First-principles data

[DFT-LDA] InGaZnO₄ (R3m, No. 160), neutral missing gallium atom (v(Ga)), supercell of 28 atoms: calculated maximum gap around the Fermi energy = 1.442 eV, calculated highest occupied to lowest unoccupied eigenvalue gap = 0.000 eV [observed: undoped InGaZnO4 (R-3m): band gap 3.27 eV (powder, optical gap)]
[DFT (PBEsol)] Li₄MoCrO₈ (Amm2, No. 38), magnesium incorporated on the lithium sublattice (Mg(Li)) (site 1 of 3), sublattice concentration 1/8: calculated maximum gap around the Fermi energy = 2.670 eV, calculated highest occupied to lowest unoccupied eigenvalue gap = 0.000 eV
[revPBE] HInO₂ (Pmn2₁, No. 31): calculated maximum gap around the Fermi energy = 1.741 eV, calculated highest occupied to lowest unoccupied eigenvalue gap = 1.741 eV [observed: optical gap 3.7 eV (at an unstated temperature, by diffuse reflectance, on a powder)]
[GLLB-SC] WMoS₃Se (R3m, No. 160), neutral missing selenium atom (v(Se)), supercell of 24 atoms: calculated maximum gap around the Fermi energy = 0.879 eV, calculated highest occupied to lowest unoccupied eigenvalue gap = 0.879 eV
[HSE06@PBE] Ga₂AsP (P3m1, No. 156), neutral antisite phosphorus on the arsenic sublattice (P(As)) (site 1 of 3), supercell of 36 atoms: calculated maximum gap around the Fermi energy = 1.792 eV, calculated highest occupied to lowest unoccupied eigenvalue gap = 1.792 eV [observed: undoped GaP0.5As0.5 (alloy, F-43m): band gap 2.05 eV]
[DFT (PBE)] CaH₂O₂, neutral missing oxygen atom (v(O)) in a sheet, supercell of 35 atoms: calculated maximum gap around the Fermi energy = 3.104 eV, calculated highest occupied to lowest unoccupied eigenvalue gap = 3.104 eV
[PBE+D3(BJ)] BiI (P-1), Te substituting for I (site 4 of 4), 1 in 16 (remark: doubtful: the moment doesn't fit the electron count, so bands are partly filled on this k-mesh): calculated maximum gap around the Fermi energy = 0.262 eV, calculated highest occupied to lowest unoccupied eigenvalue gap = 0.000 eV [observed: BiI (C2/m): band gap 0.14 eV (ARPES on cleaved)]
[DFT-LDA] SrH₄O₃ (Pmc2₁, No. 26), barium incorporated on the strontium sublattice (Ba(Sr)), sublattice concentration 1/4: calculated maximum gap around the Fermi energy = 4.324 eV, calculated highest occupied to lowest unoccupied eigenvalue gap = 4.324 eV
[PBEsol+D3] Mg3CdS4 (R3m), under -1.5% of biaxial strain in the (111) plane: calculated maximum gap around the Fermi energy = 2.728 eV, calculated highest occupied to lowest unoccupied eigenvalue gap = 2.728 eV
[PBE0@PBE] Pb₃S₂Se (P3̄m1, No. 164), tin incorporated on the lead sublattice (Sn(Pb)) (site 1 of 4), sublattice concentration 1/18: calculated maximum gap around the Fermi energy = 1.045 eV, calculated highest occupied to lowest unoccupied eigenvalue gap = 1.045 eV
[HSE06 hybrid DFT] LiNbO₂ (P6₃/mmc, No. 194): calculated maximum gap around the Fermi energy = 2.460 eV, calculated highest occupied to lowest unoccupied eigenvalue gap = 2.460 eV
[HSE06 hybrid DFT] MgGeO3 (C2/m), In substituting for Ge, 16.7% In: calculated maximum gap around the Fermi energy = 3.078 eV, calculated highest occupied to lowest unoccupied eigenvalue gap = 1.015 eV, total spin magnetic moment of the cell = 1 μ_B, largest local magnetic moment (spin contribution) = 0.676 μ_B [observed: undoped MgGeO3 (Pbca): optical gap 5.68 eV (polycrystal, 295 K, diffuse reflectance)]
[WC] Cd₂SSe (P3m1, No. 156): calculated maximum gap around the Fermi energy = 0.614 eV, calculated highest occupied to lowest unoccupied eigenvalue gap = 0.614 eV
[DFT (PBEsol)] InAl₃PAs₃ (Cm, No. 8), tin incorporated on the indium sublattice (Sn(In)), sublattice concentration 1/4: calculated maximum gap around the Fermi energy = 1.017 eV, calculated highest occupied to lowest unoccupied eigenvalue gap = 0.000 eV
[HSE06 hybrid DFT] KLaHf₂O₆ (I4̄2m, No. 121): calculated maximum gap around the Fermi energy = 5.614 eV, calculated highest occupied to lowest unoccupied eigenvalue gap = 5.614 eV
[HSE06@PBE] Mg₂GeO₄ (P3̄m1, No. 164), phosphorus incorporated on the oxygen sublattice (P(O)) (site 1 of 2), sublattice concentration 1/16 (remark: doubtful): calculated maximum gap around the Fermi energy = 1.100 eV [observed: Mg2GeO4 (spinel, Fd-3m): optical gap 5.1 eV (film, spectroscopic ellipsometry)]
[HSE06 hybrid DFT] InAl4Sb5 (Cm), neutral Al vacancy (site 2 of 4), 30-atom cell (remark: doubtful): calculated maximum gap around the Fermi energy = 0.912 eV, total spin magnetic moment of the cell = 0.003 μ_B, largest local magnetic moment (spin contribution) = 0.003 μ_B
[HSE06 hybrid DFT] Cr₃AlO₄Cl₄, neutral missing oxygen atom (v(O)) (next to 4 Cr) in a sheet, supercell of 24 atoms: calculated maximum gap around the Fermi energy = 1.702 eV, calculated highest occupied to lowest unoccupied eigenvalue gap = 1.702 eV, total spin magnetic moment of the cell = 18 μ_B, largest local magnetic moment (spin contribution) = 2.951 μ_B
[HSE06@PBE] Ga₃AlGeO₈ (Cm, No. 8): calculated maximum gap around the Fermi energy = 4.470 eV, calculated highest occupied to lowest unoccupied eigenvalue gap = 4.470 eV
[HSE06@PBE] ZrO₂ (Pca2₁, No. 29), neutral missing oxygen atom (v(O)) (3-fold site), supercell of 24 atoms: calculated maximum gap around the Fermi energy = 3.666 eV, calculated highest occupied to lowest unoccupied eigenvalue gap = 1.748 eV [observed: undoped ZrO2 (phase not stated): band gap 5.7 eV (approximate)]
[DFT (PBEsol)] Ba₂LaTaO₆ (R3̄, No. 148), neutral missing oxygen atom (v(O)), supercell of 30 atoms: calculated maximum gap around the Fermi energy = 2.802 eV, calculated highest occupied to lowest unoccupied eigenvalue gap = 0.182 eV
[r2SCAN meta-GGA] α-Si3N4 (P31c), S substituting for N (site 4 of 4), 1 in 16: calculated maximum gap around the Fermi energy = 4.523 eV, calculated highest occupied to lowest unoccupied eigenvalue gap = 0.000 eV [observed: undoped Si3N4 (P31c): optical gap 5.6 eV (powder, diffuse reflectance edge)]
[revPBE] CsLiMoO₄ (F4̄3m, No. 216), lead incorporated on the lithium sublattice (Pb(Li)), sublattice concentration 1/4: calculated maximum gap around the Fermi energy = 3.658 eV, calculated highest occupied to lowest unoccupied eigenvalue gap = 0.000 eV [observed: undoped CsLiMoO4 (F-43m): optical gap 4.2 eV (single crystal, optical absorption edge)]
[PBE+D3(BJ)] In₃GaSe₃S (P3m1, No. 156), biaxially strained by -2% in the ordered crystal's own (0001) plane: calculated maximum gap around the Fermi energy = 0.835 eV, calculated highest occupied to lowest unoccupied eigenvalue gap = 0.835 eV